Simulation summary

When Mn3NiCu2Al6 (space group P2/m) (at 3 GPa) is calculated with SevenNet-0 (machine-learned potential), the V/N is 12.6 Å³ per atom. When trigonal PbZnTe2 (space group P3m1, No. 156) is calculated with r2SCAN+rVV10, the conduction-band effective mass is 0.32 m_0. When monoclinic B2NAs (space group C2/m, No. 12) (lattice fixed to that of B2NP) is calculated with rev-vdW-DF2, the ⟨d_NN⟩ is 1.612 angstrom and the mean As-site bond distance (CN = 3) is 2.045 angstrom. When matlockite-type BaFCl (space group P4/nmm) is calculated with SCAN, the V/N is 23.1 Å³ per atom. Experimentally, BaFCl (P4/nmm) has a volume of 23.25 Å³/atom (diffraction). When Ga3AlN4 (space group P3m1) is calculated with PBE, the bulk modulus is 177 GPa. We ran PBEsol on a sheet of MoReTe4 and found that its density of states within about 0.2 eV of the Fermi energy is 0.365 states/eV per atom. When Sn2SeTe (space group P4/mmm) (at 1.5 GPa) is calculated with PET-OMat-S (machine-learned potential), the V/N is 29.5 Å³ per atom. When hexagonal WSSe (space group P-6m2, No. 187) (P-6m2 atomic arrangement with 5% mixed pairs) is calculated with PBE (remark: doubtful: it includes the strain energy of another functional's geometry), the energy difference ΔE with respect to the P3m1 ordered configuration is 0.428 meV atom⁻¹. We ran Stillinger-Weber (force field) on HgZnSTe (space group Pmm2) (-0.8% biaxial strain in the (001) plane) (remark: without LO-TO splitting) and found that its highest phonon wavenumber at q = 0 (without LO–TO splitting) is 423 cm^-1. We ran PET-OMAD-S (machine-learned potential) on tetragonal ZrO2 (space group P42/nmc, No. 137) (at a pressure of 3 GPa) and found that its V/N is 10.9 Å³ per atom. In experiments on ZrO2 (P42/nmc) at ambient pressure, the volume is 11.13 Å³/atom (diffraction). We ran AM05 on B2 SiRu and found that its V/N is 12.3 Å³ per atom. When monoclinic Ti3PtSi4 (space group Pm, No. 6) ((001) in-plane biaxial strain of +1.6%, no out-of-plane cell relaxation) is calculated with MACE-MPA-0 (machine-learned potential), the strain energy is 7.350 meV atom⁻¹ and the average in-plane stress (σ_xx + σ_yy)/2 (tensile > 0) is 4.855 GPa.